Computed values

We ran LDA on TaWS4 (space group P-6m2) (remark: without LO-TO splitting) and found that its maximum zone-center phonon frequency (no LO-TO splitting) is 424 cm⁻¹.

When a two-dimensional (2D) nanosheet of GeSe (+1.5% in-plane biaxial strain) is calculated with GGA-PBE (remark: without LO-TO splitting), the maximum zone-center phonon frequency (no LO-TO splitting) is 231 cm⁻¹.

When cubic NZr is calculated with r²SCAN (remark: without LO-TO splitting), the maximum zone-center phonon frequency (no LO-TO splitting) is 488 cm⁻¹.

When HfO2 (space group #141) (at the lattice parameters of TiO2) is calculated with GGA-PBEsol (remark: without LO-TO splitting), the maximum zone-center phonon frequency (no LO-TO splitting) is 890 cm⁻¹. Measurements on unstrained HfO2 (P21/c) find a highest zone-centre phonon of 773 cm⁻¹ (Raman scattering).

We ran GGA-PBEsol on C5Ge (space group #156) (ε_biax = +2.4% in the (0001) plane, all other strains zero) (remark: without LO-TO splitting) and found that its maximum zone-center phonon frequency (no LO-TO splitting) is 1215 cm⁻¹.

When AgLi3O3 (space group #136) is calculated with SevenNet-0 (machine-learned potential) (remark: without LO-TO splitting), the maximum zone-center phonon frequency (no LO-TO splitting) is 548 cm⁻¹.

When MgCdGa4O8 (space group F-43m) is calculated with MACE-MPA-0 (machine-learned potential) (remark: without LO-TO splitting), the maximum zone-center phonon frequency (no LO-TO splitting) is 701 cm⁻¹.

We ran PET-OMat-S (machine-learned potential) on LiIn (space group Fd-3m) (remark: without LO-TO splitting) and found that its maximum zone-center phonon frequency (no LO-TO splitting) is 255 cm⁻¹.

We ran PET-OMAD-S (machine-learned potential) on InN4ScY2 (space group #99) (remark: without LO-TO splitting) and found that its maximum zone-center phonon frequency (no LO-TO splitting) is 614 cm⁻¹.

When InO3Sc (space group #194) is calculated with GGA-PBE (remark: without LO-TO splitting), the maximum zone-center phonon frequency (no LO-TO splitting) is 613 cm⁻¹.

We ran PET-OMat-S (machine-learned potential) on Hf2N5Si2Zr (space group #139) (remark: without LO-TO splitting) and found that its maximum zone-center phonon frequency (no LO-TO splitting) is 600 cm⁻¹.

When NiCoPd (space group P3m1) is calculated with SevenNet-0 (machine-learned potential) (remark: without LO-TO splitting), the maximum zone-center phonon frequency (no LO-TO splitting) is 271 cm⁻¹.